Task: estimate the GFN1-xTB (tight binding) result for SiSn (P63mc, No. 186) (P63mc configuration 2 prior to optimization).
Answer: relative total energy (R3m phase taken as zero) 4.80 meV atom⁻¹

Q: What does DFT (LDA) give for Ge2In2STe4 (Cm, No. 8) (at p = 4 GPa)?
A: The volume per atom is 25 Å^3/atom.

Task: estimate the PBE+D3(BJ) result for trigonal elemental selenium (P3221, No. 154).
Answer: lowest zone-centre optic mode frequency (negative when imaginary) 125.8 cm-1

Q: What does SCAN give for Se8TaZr3 (P2/m, No. 10) (remark: doubtful: it includes the strain energy of another functional's geometry)?
A: The heat of formation is -1.3 eV per atom.

Q: What does DFT-PBEsol give for MgNb2 (P63/mmc, No. 194)?
A: The density of states N(E) averaged over approximately EF ± 0.2 eV is 0.731 states/eV per atom.

Task: estimate the DFT (r2SCAN) result for NbO5W (I4mm, No. 107).
Answer: density of states N(E) averaged over approximately EF ± 0.2 eV 0.276 states/eV per atom

Q: What does PBE+U give for Co2InO6V (Cmcm, No. 63)?
A: The volume per atom is 14 Å^3/atom.

Q: What does DFT-PBEsol give for Al3AsNP (P3m1, No. 156) (biaxial ε∥ = -1%, (0001) plane)?
A: The lattice parameter a is 3.624 angstrom, the c-axis lattice parameter is 9.178 angstrom, the crystal density is 3.195 g/cc, the ⟨dNN⟩ is 2.145 angstrom, the minimum distance from As to its nearest neighbors is 2.359 angstrom and the longest As bond length in the first coordination shell is 2.436 angstrom.

Q: What does GW (G0W0@PBEsol) give for KZnP (P63/mmc) (-1% biaxial strain in the (0001) plane)?
A: The calculated Eg is 1.5 eV.

Q: What does PBE+U give for Cd4EuNi4 (P63/mmc, No. 194)?
A: The lattice parameter a is 4.403 angstrom and the c-axis lattice parameter is 20.43 angstrom.

Task: estimate the PET-OMat-S (machine-learned potential) result for Ni2Pd (P-3m1, No. 164) (-1% [0001] uniaxial strain).
Answer: elastic strain energy 1.087 meV atom⁻¹ and axial stress under uniaxial loading (tensile positive) -2.793 GPa

Q: What does revPBE give for zinc-blende magnesium monoxide?
A: The calculated lowest direct bandgap is 3.715 eV.
As measured, MgO (rocksalt, Fm-3m) has a band gap of 7.5 eV (direct).

Q: What does HSE06+D3(BJ) give for CuBiO2 (Pnma)?
A: The calculated lowest direct bandgap is 1.616 eV.

Q: What does DFT (r2SCAN) give for GeSc2Si (Amm2, No. 38) (+1% (001) biaxial strain, out-of-plane dimension fixed)?
A: The density of states N(E) averaged over approximately EF ± 0.2 eV is 0.466 states/eV per atom and the average Fermi velocity is 4.762 10⁵ m/s.

Task: estimate the DFT (LDA) result for Co (Im-3m).
Answer: total magnetic moment per atom 1.6 μ_B/atom
Measurements on it find a saturation moment per atom of 1.41 μB (bcc).

Q: What does DFT-PBE give for CuPt-type As2GaIn (+4.5% (0001) biaxial strain, out-of-plane dimension fixed) (remark: doubtful: the gap is so narrow that the bands may be crossed or inverted)?
A: The calculated lowest direct bandgap is 0.076 eV.
In the lab, Ga0.5In0.5As (alloy, F-43m) shows a band gap of 0.72 eV (polycrystal, 300 K, direct, n = 5e16 to 2.5e18 cm-3, photoconductivity).

Q: What does HSEsol give for Si4Sn (Cm, No. 8) (biaxial ε∥ = +1.2%, (001) plane)?
A: The calculated Eg is 0.6 eV.

Task: estimate the PBEsol0 result for AlN2Y (P4/mmm, No. 123).
Answer: calculated Eg 2.2 eV

Task: estimate the GW (G0W0@PBE) result for Al2GaSb3 (P3m1, No. 156).
Answer: calculated Eg 0.8 eV

Task: estimate the PET-OMat-S (machine-learned potential) result for Al4Cu3Ni (Pmmm, No. 47).
Answer: lowest zone-centre optic mode frequency (negative when imaginary) 20.89 cm-1

Q: What does DFT-PBE give for Fe2Mn2Ni5Pt (P4mm, No. 99) (+1% [001] uniaxial strain)?
A: The mean ε_trans is -0.435 %.

Q: What does DFT (LDA) give for zirconium silicon telluride (P4/nmm, No. 129) (remark: doubtful: it relaxed to a cell whose proportions differ from the given one's by over 8%)?
A: The lowest zone-centre optic mode frequency (negative when imaginary) is 83.69 cm-1.

Task: estimate the DFT-PBEsol result for aluminium nitride (+1% [0001] uniaxial strain, lateral dimensions fixed).
Answer: static relative permittivity 9
Experimentally, unstrained AlN (P63mc) has a static permittivity of 8.7 (ceramic, at 1 MHz).

Q: What does DFT (r2SCAN) give for AgFeNbO4 (P4122, No. 91)?
A: The maximum local spin moment is 3.620 Bohr magnetons.

Q: What does SCAN give for rock-salt ZrC (Fm-3m)?
A: The volume per atom is 13 Å^3/atom.
When it is measured, the volume is 12.98 Å³/atom (298 K, diffraction).

Q: What does GFN1-xTB (tight binding) give for CGe2Si3 (P3m1, No. 156) (biaxial ε∥ = -4.5%, (0001) plane)?
A: The density of states N(E) averaged over approximately EF ± 0.2 eV is 0.182 states/eV per atom, the elastic strain energy is 42.26 meV atom⁻¹ and the average of the two in-plane principal stresses (tension taken as positive) is -8.239 GPa.

Task: estimate the LAK result for Hf3O8Si (P2/m, No. 10) (at p = 3 GPa).
Answer: conduction-band effective mass 0.68 m₀

Task: estimate the DFT-PBE result for AlFeGaPd (P4mm, No. 99).
Answer: average Fermi velocity 5.428 10⁵ m/s

Q: What does BLYP give for HgLi4Na2Pb (P4/mmm, No. 123)?
A: The volume per atom is 21 Å^3/atom.

Q: What does DFT-PBE give for a sheet of AsClTa?
A: The density of states N(E) averaged over approximately EF ± 0.2 eV is 0.532 states/eV per atom.

Task: estimate the r2SCAN+D3(BJ) result for Bi2Cl2OS (P-4m2, No. 115).
Answer: calculated lowest direct bandgap 1.926 eV

Task: estimate the DFT (LDA) result for AlAsBN (P-6m2, No. 187).
Answer: mh* (harmonic average over directions) 0.155 m₀